Calculated properties

Crystal  Symmetry  System  Functional  Remark  Result  experimental value
MgZnW$_2$O$_8$  P2, no. 3  uniaxial [001] strain of +1%  HSE06@PBE  -  theoretical energy band gap 4.96 eV  -
NaBiSe$_2$  R$\bar{3}$m, no. 166  -  DFT (PBE)  -  atomic volume 27.6 Å3/atom  -
monoclinic InGaO$_3$  C2/m, no. 12  ε$_{biax}$ = +1.6% in the (001) plane  DFT (PBEsol)  -  ΔE vs. the undeformed cell 5.012 meV per atom; direction-averaged in-plane stress σ$_{ip}$ (positive for tension) 4.271 GPa  -
AuNi  P4/nmm, no. 129  -  MACE-MPA-0 (machine-learned potential)  -  atomic volume 14.6 Å3/atom  -
Zr3O  P6322  +1.5% biaxial strain in the (10-10) plane  DFT (PBEsol)  doubtful: the average over energy may be far from the value at the Fermi level itself, and can even change the other way  density of states N(E) averaged over approximately E$_F$ ± 0.2 eV 0.738 states/eV per atom  -
TaNbC$_2$  P$\bar{6}$, no. 174  -  PET-MAD-S 1.6 (machine-learned potential)  without LO-TO splitting  ω$_{max}$(Γ) 757 cm⁻¹  -
cubic perovskite lead metastannate  -  uniaxial [001] strain of -2%  DFT (PBEsol)  -  theoretical energy band gap 1.48 eV  unstrained PbSnO3 (Fd-3m): band gap = 2.8 eV (powder, UV-vis diffuse reflectance)
In$_2$GaAsSb$_2$  Pmn2$_1$, no. 31  uniaxial [100] strain of -1.2%  DFT-LDA  -  atomic volume 29.5 Å3/atom  -
cobalt chloride (CoCl$_2$)  -  2D sheet, ε = +4% along the shortest lattice translation, zero transverse strain  DFT (PBE)  -  electron affinity χ 5.92 eV  -
CdZnTe$_2$  P$\bar{4}$m2, no. 115  -  PBEsol+U  -  lowest zone-center optical phonon frequency (negative if imaginary) 44.94 cm⁻¹  -
Hf3Zr2N5  I4/mmm  -  DFT (PBEsol)  -  second-order elastic constant C$_{33}$ 608.8 GPa; second-order elastic constant C$_{44}$ 125.6 GPa; ν$_{VRH}$ 0.256; aggregate compressional wave velocity V$_P$ 6.649 km s⁻¹; v$_t$ (polycrystal) 3.807 km s⁻¹; Debye temperature derived from elastic moduli 557.6 K  -
tetragonal barium titanate  -  -  PET-OMAD-S (machine-learned potential)  without LO-TO splitting  ω$_{max}$(Γ) 519 cm⁻¹  highest zone-centre phonon = 519 cm⁻¹ (polycrystal, Raman)